Computed values

## barium strontium zirconium oxide BaSrZr2O6 (space group Imm2, no. 44)
GGA-PBEsol results
mean atomic volume: 14.2 A^3/atom

## NiLa2SiS6 (space group P4/mmm, no. 123), under 10 GPa
r²SCAN results
mean atomic volume: 17.6 A^3/atom

## HfZrO4 (space group C2/m)
GGA-PBEsol results
mean atomic volume: 10.7 A^3/atom

## NaMnGeO4 (space group Cmcm)
PBE+U results
mean atomic volume: 12.0 A^3/atom

## Co-Cu-Al compound CoCu2Al2 (space group R3m, no. 160)
EAM (force field) results
mean atomic volume: 13.6 A^3/atom

## barium strontium lead oxide BaSrPb2O6 (space group P4/mmm, no. 123)
SevenNet-0 (machine-learned potential) results
mean atomic volume: 16.2 A^3/atom

## zinc tin nitride ZnSnN2 (space group P3m1, no. 156)
PET-OMat-S (machine-learned potential) results
mean atomic volume: 14.0 A^3/atom

## chromium iron selenide CrFeSe2 (space group P-4m2, no. 115)
rev-vdW-DF2 results
mean atomic volume: 18.7 A^3/atom

## lead hafnium niobium oxide Pb3HfNb2O9 (space group Cmmm, no. 65), (100) in-plane biaxial strain of +2%
LDA results
mean atomic volume: 13.3 A^3/atom

## SiO2 (space group P6222), +1.2% biaxial strain in the (0001) plane
non-SCC DFTB (tight binding) results
mean atomic volume: 13.1 A^3/atom
observed: unstrained SiO2 (P6222): volume = 13.23 Å³/atom (diffraction)

## NbRuMo2 (space group Fm-3m)
GGA-PBEsol results
mean atomic volume: 15.3 A^3/atom

## Ni-Cu-Sn compound Ni3Cu3Sn2 (space group Pm, no. 6), uniaxially strained by +2% along [100]
PET-MAD-S 1.6 (machine-learned potential) results
mean atomic volume: 13.3 A^3/atom